Calculated properties

| Formula | Symmetry | Case | Functional | Remark | Result | experiment |
|---|---|---|---|---|---|---|
| SrIrFeGe₂ | I4̄m2, tetragonal | - | HSE06 | doubtful: the cells may be in different spin or electronic states, so their differences needn't come from the stated change | near-EF spin polarization 7.48 %; largest atomic spin magnetic moment 2.823 μ_B | - |
| Pb2SnS3 | Pmmn | - | r2SCAN50 | doubtful: it relaxed to a cell whose proportions differ from the given one's by over 8% | V/N 27.5 A^3/atom | - |
| Ag₄SiGeTe₆ | Cm, monoclinic | - | SevenNet-l3i5 (machine-learned potential) | - | shear sound speed (polycrystalline) 1.308 km s⁻¹; θD from the mean sound velocity 138.8 K | - |
| rutile-type ruthenium(IV) oxide | - | +5.4% [110]/[001] shear strain | HSE06 | - | electronic density of states near the Fermi level (within about 0.2 eV) 0.195 states/eV per atom | - |
| LaPdZnGa2 | F222 | - | PET-OMat-S (machine-learned potential) | - | V/N 20.1 A^3/atom | - |
| 2H-molybdenum ditelluride | - | uniaxial strain ∥ [112̄0]: +0.5% | M08-HX | - | calculated direct gap Eg,dir 3.336 eV | unstrained MoTe2 (P63/mmc): smallest direct gap = 1.06 eV (spectroscopic ellipsometry) |
| Mg₂Hf₂AsP₃ | Pm, monoclinic | - | MACE-MPA-0 (machine-learned potential) | - | lowest ω_opt(Γ) (< 0 if imaginary) 60.55 1/cm | - |
| D022 VPt3 | I4/mmm | -0.75% uniaxial strain along [110] | r2SCAN | - | lowest ω_opt(Γ) (< 0 if imaginary) 109.0 1/cm | - |